Computed values

AgCdBS3 (C2221, no. 20); r2SCANh; formation energy: -0.50 eV per atom
Na3Mn2O5 (P-1); r2SCAN+U; density: 4.02 g/cm³
MnCoGe2 (P21, no. 4); r2SCAN; largest atomic moment: 2.74 μB; magnetisation: 0.00 T; size of the spin polarisation at Fermi level: 0.0 %; lead of parallel spins over the best other order: -17 meV per magnetic atom
Li3Ni4O8 (R-3), double counting: following, kelvin: 600; PBEsol+DMFT at 600 K, paramagnetic; gap of the paramagnet by DMFT: 0.0 eV; paramagnet's largest lasting local moment along one axis by DMFT: 1.0 μB; largest instantaneous local moment along one axis by DMFT: 1.37 μB
NaZnN (P4/nmm, no. 129); r2SCAN; density: 4.51 g/cm³; cohesive energy: 2.49 eV/atom
Ba2SbBr (R-3m, no. 166); r2SCAN+rVV10; net magnetic moment: 0.00 μB per atom
TaVOs4Ga2 (P4/mmm, no. 123); PBE; formation energy: -0.24 eV per atom
K3AuO2 (Pnnm, no. 58); HSE06; volume: 22.7 Å³ per atom
NpAu2Ge2 (C2/m, no. 12); r2SCAN; volume: 20.5 Å³ per atom
Cs2PdHg (Fm-3m, no. 225); r2SCAN; formation energy: 0.01 eV per atom
BeNi2F6 (P42/mnm, no. 136); r2SCAN; largest atomic moment: 1.72 μB; magnetisation: 0.00 T; lead of parallel spins over the best other order: -2 meV per magnetic atom
M'-type YTaO4; PBE; volume: 12.6 Å³ per atom [experiment: volume 12.22 Å³/atom (diffraction)]
wolframite-type NiMoO4; r2SCAN+U; net magnetic moment: 0.00 μB per atom
La2Ni2O5 (Cmmm, no. 65); r2SCAN+U; calculated band gap: 1.52 eV
B8Se12S3I6 (P-6c2); HSE06; calculated least direct gap: 1.90 eV
TeI2 (P21/c, no. 14), start: r²SCAN; G₀W₀@r2SCAN; least direct gap by G0W0 from r2SCAN: 1.57 eV; excess of the least direct gap over the band gap by G0W0 from r2SCAN: 0.20 eV
SbOF (Pca21, no. 29); HSE06+D3; formation energy: -1.72 eV per atom
Ba3Ho4O9 (R32, no. 155); r2SCAN (remark: 4f moments left out); net magnetic moment: 0.00 μB per atom
SrAlO(BO3) (Pnma); r2SCAN; net magnetic moment: 0.00 μB per atom
La3FeO5 (Pm, no. 6); r2SCAN+U; volume: 17.6 Å³ per atom
NaFeO2 (Fd-3m); r2SCAN+U; density: 4.40 g/cm³ [experiment: NaFeO2 (phase not stated): density 4.05 g/cm³]
Mn5Co2PtAs2 (P42/mmc, no. 131); r2SCAN; density: 8.61 g/cm³; cohesive energy: 4.09 eV/atom; states at Fermi level: 0.22 per eV per atom
Na2Ti3Br8 (R-3m, no. 166); r2SCAN+rVV10; calculated least direct gap: 0.91 eV
Li6BN3 (R-3m, no. 166); HSE06; volume: 9.5 Å³ per atom
ZrVSe2 (P21/m, no. 11); r2SCAN; volume: 19.4 Å³ per atom
LiSmO2 (Pnma, no. 62); HSE06 (remark: 4f levels left out); calculated band gap: 5.99 eV
Mg7Ni3O9 (P2/m); r2SCAN; density: 4.55 g/cm³; energy above competing phases: 71 meV/atom; cohesive energy: 5.09 eV/atom; states at Fermi level: 0.04 per eV per atom
Ba2Mn3As4 (Imm2); r2SCAN; largest atomic moment: 3.95 μB; magnetisation: 0.00 T; size of the spin polarisation at Fermi level: 0.0 %; lead of parallel spins over the best other order: -446 meV per magnetic atom
GdBiMn2O6 (Pmc21, no. 26); r2SCAN (remark: the magnetic order is undecided); net magnetic moment: 0.10 μB per atom
LaTiO2N (Ima2, no. 46), spin-unpolarized; PBE; calculated band gap: 1.29 eV
Ba2Ta4Se5S3 (Cm, no. 8); DD-r2SCANH with spin-orbit coupling; excess of the least direct gap over the band gap by DD-r2SCANH: 0.13 eV
WFe2Be (Fm-3m, no. 225); PBE; shear modulus: 134 GPa; Young's modulus: 342 GPa